Simulation summary

At the PET-OMat-S (machine-learned potential) level, ZrTaNbGa₉ (Cm) shows a volume of 17 Å³ per atom. At the rev-vdW-DF2 level, AlPN₂ (C2/m) shows a mean spacing of the layers of 6.606 Å. According to MACE-MPA-0+D3(BJ) (machine-learned potential), Sb2SSeTe (R3m) has an elastic constant C44 of 23.57 GPa and a Poisson's ratio (Hill average) of 0.322. At the PBEsol level, hcp Rh (11-20) (P6₃/mmc) (thickness t = 9.5 Å) (remark: doubtful: it includes the strain energy of another functional's geometry) shows a surface energy of 2.8 J/m². According to r2SCAN, ordered Sn₀.₅Ge₀.₅N (010) (Ima2) (thickness t = 11.5 Å) has a surface energy of 1.2 J/m². Experiment gives KF (Fm-3m) a band gap of 10.7 eV (rocksalt). According to HSE06@PBE, KF (Fm-3m) has a calculated smallest direct gap of 8.088 eV. According to PBE, MnCoFe₄O₈ (F-43m) has a largest spin moment on one atom of 4.071 μB. According to PBEsol, the (11-20) surface plane of lithium niobite (LiNbO₂) (thickness t = 7.3 Å) (remark: doubtful: it includes the strain energy of another functional's geometry) has a surface energy of 2.6 J/m². At the PW91+SOC level, the (0001) surface plane of gray antimony (Sb) (thickness t = 3.7 Å) shows an ionization potential of 5.0 eV. At the r2SCAN level, a (010) slab of NaO₂ (≈8 Å thick, O → S substitution at the outermost O sites) shows a work function of 5.1 eV. At the PBEsol level, the point defect V_Ti⁰ (site 2 of 2) in ordered Zr₀.₂Ti₀.₈N (C2/m) (relative to the pure elements, supercell of 30 atoms) shows a formation energy of 3.5 eV. At the r2SCAN level, Ca₄Cl₅F₃ (P-43m) shows a calculated band gap of 5.8 eV. At the PET-OMAD-S+D3(BJ) (machine-learned potential) level, ZrSeS2 (Pm) shows a shear modulus (Hill average) of 24.46 GPa, a Young's modulus (Hill average) of 62.51 GPa and a Poisson's ratio (Hill average) of 0.278. At the PBEsol level, ordered CdSe₀.₅Te₀.₅ (11-20) (R3m) (thickness t = 8.9 Å) shows a surface energy of 0.3 J/m². According to PBE+D3(BJ), a sheet of Sb2Se3 (Pnma) (2 layers) (remark: doubtful) has a mean electron effective mass of 0.19 electron masses. According to PBE, Ge₂HfSiN₄O₂ (P1) (remark: doubtful) has a hole mass (harmonic mean over directions) of 4.371 m_e. According to PET-OMat-S+D3(BJ) (machine-learned potential), Se₂S (C2) (remark: doubtful: the cell and its end members may not have kept one structure) has an energy of mixing from Se and S in the P3221 structure of 25.90 meV/atom. In the lab, bulk PbCl2 (orthorhombic, Pnma) shows a band gap of 4.88 eV (298 K). According to HSE06@PBE, orthorhombic PbCl₂ (010) (thickness t = 6.7 Å) has a calculated band gap of 3.7 eV. According to PBE, the (11-20) surface of CoFe (P-6m2) (4.9 Å film) (remark: doubtful) has a work function of 4.5 eV. At the PBE level, the (10-10) surface of InSc2N3 (P-3m1) (8.4 Å film) shows a surface energy of 2.6 J/m². According to PBEsol, rock-salt HfN (001) (thickness t = 6.8 Å) (remark: doubtful: it includes the strain energy of another functional's geometry) has a surface energy of 1.8 J/m². Experimentally, CdSnO3 (R-3) has a = 5.453, c = 14.96 Å. Experimentally, CdSnO3 (perovskite type, Pnma) has a density of 7.615 g/cm³ (X-ray cell volume). At the r2SCAN level, ilmenite-type CdSnO₃ shows a density of 7.071 g/cm³, a mean distance to the nearest neighbour of 2.092 Å, a lattice constant a of 5.490 Å, a lattice constant c of 15.07 Å and a mean distance from Cd to its 6 nearest neighbours of 2.353 Å. According to SevenNet-l3i5 (machine-learned potential), MgAl₇P₈ (P-4m2) (long dopant–dopant distance) has an interaction energy of the pair (negative for attraction) of 0.309 eV. According to SevenNet-0 (machine-learned potential), ordered ZnS₀.₅Se₀.₅ (Pmc2₁) has a volume of 22 Å³ per atom. At the PBEsol level, the (010) surface of Ti3MoN2 (Imm2) (8.3 Å film) shows a work function of 3.6 eV. At the PBE level, ordered CdTe₀.₂₅Se₀.₇₅ (P-43m) shows a lattice constant a of 6.307 Å, a density of 5.389 g/cm³, a mean distance to the nearest neighbour of 2.717 Å and a mean distance from Te to its 4 nearest neighbours of 2.821 Å. At the PET-MAD-S 1.6 (machine-learned potential) level, Sb₂SeTe₂ (P2₁/m) shows a shear modulus (Hill average) of 13.14 GPa, a Young's modulus (Hill average) of 32.09 GPa, a Poisson's ratio (Hill average) of 0.221, a longitudinal speed of sound in a polycrystal of 2.492 km/s, a transverse speed of sound in a polycrystal of 1.492 km/s and an elastic Debye temperature of 154.0 K. At the r2SCAN level, the point defect V_S⁰ (site 1 of 2) in Cd₃S₂Se (P3m1) (relative to the pure elements, supercell of 54 atoms) shows a formation energy of 3.3 eV. At the PBEsol level, WGeSi (100) (Ibam) (thickness t = 12.0 Å) shows a density of states within about 0.2 eV of the Fermi level of 0.668 states/eV per atom. Measurements on Ni3Te2 (P21/m) find a volume of 17.41 Å³/atom (diffraction). At the r2SCAN level, Ni3Te2 (P21/m) shows a volume of 17 Å³ per atom. According to SevenNet-l3i5 (machine-learned potential), Ce₂ZrO₆ (10-10) (P-3m1) (thickness t = 13.2 Å) has a surface energy of 1.1 J/m². At the PBE level, ordered Al₀.₅Ga₀.₅N (100) (Pca2₁) (thickness t = 8.2 Å) shows an ionization potential of 5.6 eV.